Calculated properties

HSE06@PBE predicts that the (111) surface of vacancy-ordered double perovskite SnCs2Cl6 (17.9 Å thin film) has an IP of 7.85 eV. HSE predicts that an ultrathin sheet of 2H-WTe2 (thickness of 2 layers) has a calculated band gap of 1.46 eV. When WTe2 (1T') is measured, the band gap is 0.06 eV (monolayer, film, epitaxial, approximate, spin-orbit gap, STS and ARPES). WC predicts that the (110) surface of Nb3Ta (space group No. 225) (11.7 Å thin film) has a calculated band gap of 0.00 eV. GGA-PBE gives the (010) surface of MoW3Si8 (space group No. 71) (7.9 Å thin film) a specific surface energy of 2.39 J/m2. rev-vdW-DF2 gives a sheet of PbSnSe3 (space group P3m1) (2 layers) a calculated band gap of 0.00 eV. r²SCAN predicts that Ag5Pb2O6 (space group P-31m) has an average DOS within approximately ±0.4 eV of the Fermi level of 0.099 states/eV per atom. HSE gives pyrite-type ZnSe2 (space group Pa-3) a calculated minimum vertical band gap of 1.888 eV. LDA predicts that PbMgO2 (space group No. 99) has a calculated band gap of 1.45 eV. r2SCAN+rVV10 predicts that the (11-20) surface of In2PSb (space group No. 156) (4.4 Å thin film) (remark: doubtful: it includes the strain energy of another functional's geometry) has a specific surface energy of 0.47 J/m2. RPBE predicts that the (100) surface of TaMo2 (space group Fmmm) (7.9 Å film) (remark: doubtful: it includes the strain energy of another functional's geometry) has a specific surface energy of 3.13 J/m2. vdW-DF gives Si5C (space group P3m1) an average DOS within approximately ±0.4 eV of the Fermi level of 0.078 states/eV per atom. GGA-PBEsol gives the point defect Fe_Re in Re2C (space group No. 194) (substituted fraction x = 1/16) a substitutional energy of 0.80 eV. GGA-PBE predicts that the (110) surface of InAl3 (space group Pmmm) (7.2 Å film) (remark: doubtful) has an average DOS within approximately ±0.2 eV of the Fermi level of 0.484 states/eV per atom. GGA-PBEsol gives a (111)-oriented slab of Ga3Lu (thickness ~10 Å, Tl replacing the outermost Ga atoms) an average DOS within approximately ±0.2 eV of the Fermi level of 0.468 states/eV per atom. LDA predicts that the (10-11) surface of Si-XII (H-terminated 10.5 Å slab) (remark: doubtful: it includes the strain energy of another functional's geometry) has a surface energy referenced to the bulk and molecular H2 of -0.045 J/m2. rev-vdW-DF2 predicts that an ultrathin sheet of monoclinic GeAs (space group No. 12) (1 layer thick) has a hole effective mass (harmonic mean over directions) of 0.328 mₑ. GGA-PBEsol gives the (11-20) surface of Pb5S4Se (space group No. 166) (6.3 Å thin film) a WF of 4.28 eV. GGA-PBEsol predicts that the (010) surface of ZnCdSe2 (space group No. 8) (4.1 Å thin film) has a specific surface energy of 0.28 J/m2. r²SCAN gives a neutral Sn-on-Ga antisite in Ag9Ga2Sn (space group P-3) (36-atom cell) an average DOS within approximately ±0.4 eV of the Fermi level of 0.294 states/eV per atom. HSE gives a sheet of α-GeSe (space group Pnma) (3 layers) a calculated minimum vertical band gap of 1.440 eV. In the lab, GeSe (Pnma) shows a smallest direct gap of 1.52 eV (nanostructure, 4 layers, diffuse reflectance). GGA-PBEsol gives the neutral point defect Ga_N in AlGaNAs (space group No. 156) (periodic cell with 36 atoms) an average displacement of first-nearest-neighbor atoms away from the defect site of 0.297 Å and a maximum host-atom displacement of 0.370 Å. r²SCAN predicts that an ultrathin sheet of Ga3In3Se2STe3 (remark: doubtful: the cell and its end members may not have kept one structure) has a mixing energy relative to isostructural InGaSeTe and InGaSTe sheets of -1.856 meV/atom. r²SCAN predicts that the neutral point defect Va_Zr (site 4 of 4) in Zr7HfN8 (space group No. 12) (periodic cell with 32 atoms) has an average DOS within approximately ±0.4 eV of the Fermi level of 0.269 states/eV per atom. r²SCAN predicts that GaIn2As3 (space group No. 44) has a length of lattice vector a of 4.205 Å, a b lattice parameter of 12.64 Å and a c of 5.976 Å.